Calculated properties

* Ga2Al3N5 (#139): DD-r²SCANH theoretical band gap 3.86 eV; vs observed: Ga2Al3N5 (alloy, P63mc): band gap 5.0 eV (film, 10 K, band-edge photoluminescence peak)
* Hg3ZnSeTe3 (#160): LDA theoretical band gap 0.00 eV
* SrSnO3 (#148): HSE06 theoretical band gap 4.52 eV; vs observed: SrSnO3 (Pnma): band gap 4.16 eV
* MgZnO2 (#129), superlattice with 2/2 periodicity: GW (G0W0@HSE06) theoretical band gap 4.72 eV; vs observed: MgZnO2 (alloy, P63mc): band gap 4.5 eV (film)
* SrCa3Rh6Mg2 (#160): TPSS theoretical band gap 0.00 eV
* OsOI2 (#71): HISS+SOC theoretical band gap 0.00 eV
* Nb2Co (#140): TM theoretical band gap 0.00 eV
* Ga5Al3Sb4As4 (#38): LDA (remark: doubtful: the gap is so narrow that the bands may be crossed or inverted) theoretical band gap 0.11 eV
* GeS (#129): LDA (remark: doubtful: this method may have relaxed the cell to another structure than the given one) theoretical band gap 0.00 eV; vs observed: GeS (Pnma): band gap 1.59 eV (single crystal, room-temperature absorption)
* Li2SnO3 (#15): HSE06 theoretical band gap 4.06 eV
* Ga2Se2Te (#109), -2% uniaxial strain parallel to [001]: r²SCAN+D3(BJ) theoretical band gap 2.10 eV
* Sr2SeH2 (#164): r2SCAN theoretical band gap 2.14 eV
* Zr3Ti3Ge2As (P-62m), +2% biaxial strain in the (0001) plane: HSE06 theoretical band gap 0.00 eV
* ZnBiI (#63): PBEsol0 (remark: doubtful) theoretical band gap 1.09 eV
* CaSb2SnO6 (R3), +2.25% shear strain between [1-100] and [0001]: r2SCAN (remark: doubtful) theoretical band gap 3.78 eV
* vacancy-ordered double perovskite Cs2PtCl6, pressurized to 2 GPa: PBEsol theoretical band gap 1.70 eV; vs observed: Cs2PtCl6 (Fm-3m) at ambient pressure: optical gap 2.16 eV (powder)
* BaMg2As2 (I4/mmm): GLLB-SC theoretical band gap 1.61 eV
* 4H-Ge (P63/mmc), -2.4% uniaxial strain along [11-20]: GW (G0W0@HSE06) theoretical band gap 0.71 eV
* CoAlGe (P4/nmm), +2% biaxial strain in the (110) plane, other dimensions held: HSE06 theoretical band gap 0.00 eV
* LaIrZn (#187): r2SCAN theoretical band gap 0.00 eV
* CdHfO3 (#148): N12-SX theoretical band gap 4.74 eV
* A-La2O3: r²SCAN0 theoretical band gap 6.27 eV; vs observed: band gap 6.0 eV (indirect, approximate)
* TaGeSi (#43): HSE06 theoretical band gap 0.00 eV; vs observed: TaGeSi (phase not stated): band gap 0 eV (metallic, no gap)
* Ba2Cu3S5 (#65), +2% biaxial strain parallel to (001): HSE06 theoretical band gap 0.00 eV
* LuTaSe4 (#13): revTPSS theoretical band gap 0.53 eV
* GaAl2PAs2 (#119), uniaxial [001] strain of +2%, laterally clamped: DD-r²SCANH theoretical band gap 2.15 eV
* Fe2Co4AlGaC2 (#139): PBEsol+DMFT theoretical band gap 0.00 eV
* WMo4 (#12): HSE03 theoretical band gap 0.00 eV
* GeO2 (I41/amd): TASK theoretical band gap 4.22 eV; vs observed: GeO2 (amorphous): optical gap 5.6 eV (absorption edge, fused glass)
* Hf3Ru2Ni (#123), lattice parameters set to Hf3Ru2Ir values: SCAN+rVV10 theoretical band gap 0.00 eV
* Y4Si3GeO14 (#6): HSE06 theoretical band gap 6.48 eV
* SrIn2SnO6 (#146), lattice parameters set to CaIn2SnO6 values: HSE06 theoretical band gap 3.27 eV